At the sX-LDA level, Al2CaTe4(100) surface (space group I422) (8.0 Å film) shows a theoretical band gap of 2.31 eV.

At the EV93 level, BaITe(010) surface (space group Immm) (6.5 Å film) shows an electron affinity of 2.73 eV.

At the DFT-HSE06 level, a neutral Zn-on-Nb antisite in Ti4Nb4Zn (space group I4/mmm) (27-atom cell) shows a density of states within about 0.4 eV of the Fermi level of 0.887 states/eV per atom.

According to v2-sregTM, AsCuSSi(11-20) surface (space group R3m) (3.8 Å film) has an electron affinity of 4.07 eV.

According to PET-OMat-S (machine-learned potential), Al2CoMn4Ni (space group P-4m2) has a volume of 11.9 Å³/atom.

According to DFT-r2SCAN, Fe3Ge (space group Fm-3m) has a density of states within about 0.4 eV of the Fermi level of 0.787 states/eV per atom, a spin polarisation near the Fermi level of -50.92 % and a largest spin moment on one atom of 2.707 μB. Measurements on Fe3Ge (Pm-3m) find an ordered moment of 2.2 μB (for Fe, magnetization and Mossbauer spectroscopy).

According to rev-vdW-DF2, Cl2LuO2Yb (space group P2/m) has an energy of mixing from YbOCl and LuOCl in the R-3m structure of -0.087 meV/atom.

According to DFT-PBEsol, Cr2O6Y(10-11) surface (space group P-31m) (12.7 Å film) has a work function of 5.17 eV.

According to PET-MAD-S 1.6 (machine-learned potential), Pb_Pt (11-fold site) in GePt2 (space group P31m) (1 in 18) has a substitution energy of 0.81 eV.

According to DFT-r2SCAN, P substituting for C in HfZrCN (space group I-4m2) (1 in 8) has a substitution energy of 1.45 eV.

According to DFT-r2SCAN, Ba4HfO12Sn3 (space group R-3m) has a mean electron effective mass of 0.38 m_e.

According to DFT-PBEsol, BiC2Sc4Zn (space group P-6m2) has a density of states within about 0.4 eV of the Fermi level of 0.598 states/eV per atom.

At the rVV10 level, a sheet of SnZnSSe (space group P3m1) (1 layer) shows a formation energy of -0.46 eV/atom.

According to AM05, BiPt2Y2(100) surface (space group P4/mbm) (7.9 Å film) has a work function of 3.03 eV.

According to DFT-HSE06, V_Pb^{0} in HfPbSe4Tl2 (space group C2/c) (32-atom cell, from the pure elements) (remark: doubtful: it includes the strain energy of another functional's geometry) has a formation energy of 2.87 eV.

At the HISS level, Ti2V13W12 (space group I4/mmm) (close pair) shows a density of states within about 0.4 eV of the Fermi level of 0.845 states/eV per atom.

At the DFT-HSE06 level, Au4HfMn(110) surface (space group P4/mmm) (9.8 Å film) shows a net magnetic moment of 0.71 μB/atom.

According to DFT-PBEsol, AuNiSn4(101) surface (space group P4/mmm) (11.2 Å film) (remark: doubtful) has a density of states within about 0.2 eV of the Fermi level of 0.473 states/eV per atom.

According to HISS, BaCrCuTe3(010) surface (space group P21/m) (4.2 Å film) has a net magnetic moment of 0.50 μB/atom.

According to DFT-r2SCAN, Ag3BaSb2 (space group C2/m) has a formation energy of -0.46 eV/atom.

According to DFT-r2SCAN, V_Pd^{0} in IrPdPt6 (space group P4/mmm) (32-atom cell, from the pure elements) has a formation energy of 0.90 eV.

According to HSE03, CaCuRuSi2(100) surface (space group I-4m2) (6.0 Å film) has a theoretical band gap of 0.00 eV.

According to DFT-HSE06, ordered Cd0.25Zn0.75S0.5Te0.5(11-20) surface (space group P3m1) (8.3 Å film) has a mean distance to the nearest neighbour of 2.439 Å, a distance between the film's outermost nuclei of 7.019 Å and a shortest distance between two atoms of 2.260 Å.

At the DFT-r2SCAN level, HgS2Sn(100) surface (space group P-1) (3.7 Å film) shows a mean distance to the nearest neighbour of 2.436 Å, a distance between the film's outermost nuclei of 2.956 Å and a shortest distance between two atoms of 2.402 Å.

At the DFT-r2SCAN level, AgAuCaY(110) surface (space group F-43m) (7.6 Å film) shows a surface energy of 0.88 J/m2.

According to DFT-PBEsol, a neutral Pt vacancy in Y5Co2Pt (space group Fmmm) (32-atom cell) has a density of states within about 0.4 eV of the Fermi level of 1.036 states/eV per atom.

At the DFT-r2SCAN level, CoCu3Mg2O6 (space group Pm) shows a volume of 9.8 Å³/atom.

According to DFT-PBEsol, Al4Co2Ir(0001) surface (space group R-3m) (19.4 Å film) has a work function of 4.55 eV.

At the r²SCAN+D3(BJ)-ATM level, the (010) surface of NaLiZnSe2 (space group C2/m) (8.1 Å film) shows an electron affinity of 2.68 eV.

According to DFT-r2SCAN, v_V^{0} (site 4 of 4) in RuV15 (space group Pm-3m) (32-atom cell) has a density of states within about 0.4 eV of the Fermi level of 1.331 states/eV per atom.

According to DFT-r2SCAN, SrS (space group P63/mmc) has a volume of 27.7 Å³/atom. When SrS (Fm-3m) is measured, the volume is 27.14 Å³/atom (diffraction).

At the DFT-PBEsol level, Cu3Ni2Pt(11-20) surface (space group P3m1) (6.5 Å film) shows a surface energy of 2.17 J/m2.